{"compound": "Al3 As2 P1", "space_group": "Imm2", "system": "constrained to the Ga3PAs2 lattice", "method": "WC", "hole effective mass m_h* harmonically averaged over directions [m0]": 0.272}
{"compound": "Al1 Cd2", "space_group": "I4/mmm", "system": "constrained to the AlAu2 lattice", "method": "AM05", "DOS within ~0.2 eV of E_F [states/eV per atom]": 0.364}
{"compound": "CuGeO2", "space_group": "Cm", "method": "rev-vdW-DF2", "DOS within ~0.2 eV of E_F [states/eV per atom]": 0.429, "electron spin polarization in an energy window around E_F [%]": -51.33, "maximum site-projected spin moment [μB]": 0.274}
{"compound": "MgZrO3 (magnesium zirconium trioxide)", "space_group": "Amm2", "method": "DFT (LDA)", "atomic volume [A^3/atom]": 14}
{"compound": "CsMnI3 (cesium manganese triiodide)", "space_group": "P63/mmc", "system": "+2% (0001) biaxial strain", "method": "DFT-PBE", "atomic volume [A^3/atom]": 44, "measured": "unstrained CsMnI3 (P63/mmc): volume 40.42 Å³/atom (diffraction)"}
{"compound": "S2 Se4 Sn3", "system": "two-dimensional crystal", "method": "DFT-PBEsol", "hole effective mass m_h* harmonically averaged over directions [m0]": 0.403}
{"compound": "Ge9 Si1 Sn2", "space_group": "Cm", "system": "uniaxially strained by +0.75% along [001]", "method": "DFT (LDA)", "cell parameter a [Å]": 7.041, "length of lattice vector b [Å]": 12.17, "lattice parameter c [Å]": 7.087, "density [g/cm3]": 5.340, "⟨d_NN⟩ [Å]": 2.443, "distance from tin to the closest atom in its first coordination shell [Å]": 2.577}
{"compound": "Hf1 N1 Ti1", "space_group": "Cmmm", "method": "MACE-MPA-0 (machine-learned potential)", "B_0 [GPa]": 210}
{"compound": "K1 Sb1 Se2", "space_group": "P2/c", "system": "-3% (100) biaxial strain", "method": "HSE06@PBE", "calculated E_g [eV]": 1.7}
{"compound": "Al1 Cu1 Ru1", "space_group": "F-43m", "system": "-3% (111) biaxial strain", "method": "vdW-DF2", "remark": "without LO-TO splitting", "highest phonon wavenumber at q = 0 (without LO–TO splitting) [cm⁻¹]": 264}
{"compound": "ordered Sn1.5Si1.5C2", "space_group": "P1", "method": "r²SCAN+rVV10", "remark": "doubtful: it includes the strain energy of another functional's geometry", "formation energy per atom [eV atom⁻¹]": 0.6}
{"compound": "GaN (gallium mononitride)", "system": "two-dimensional crystal", "method": "PW91", "IP [eV]": 5.4}
{"compound": "Sb2 Se1 Te2", "space_group": "R3m", "system": "under uniaxial strain of +1% in the [1-100] direction, other dimensions fixed", "method": "DFT-HSE06", "calculated E_g [eV]": 0.3, "measured": "unstrained Sb2 Se1 Te2 (alloy, R-3m): band gap 0.24 eV (300 K, infrared transmission)"}
{"compound": "C3 Ge1 Si3 Sn1", "space_group": "P3m1", "system": "+2.4% (11-20) biaxial strain", "method": "PET-OMat-S (machine-learned potential)", "strain energy E_s [meV atom⁻¹]": 14.34, "average in-plane stress (tensile positive) [GPa]": 6.437}
{"compound": "ordered Ge0.25Si0.75C", "space_group": "Pmm2", "system": "-2% (001) biaxial strain", "method": "rev-vdW-DF2", "DOS within ~0.2 eV of E_F [states/eV per atom]": 0.188, "strain energy E_s [meV atom⁻¹]": 11.11, "average in-plane stress (tensile positive) [GPa]": -7.979}
{"compound": "Ni3Cu4Al5", "space_group": "Cmm2", "method": "SevenNet-0 (machine-learned potential)", "remark": "doubtful: it relaxed to a cell whose proportions differ from the given one's by over 8%", "atomic volume [A^3/atom]": 13}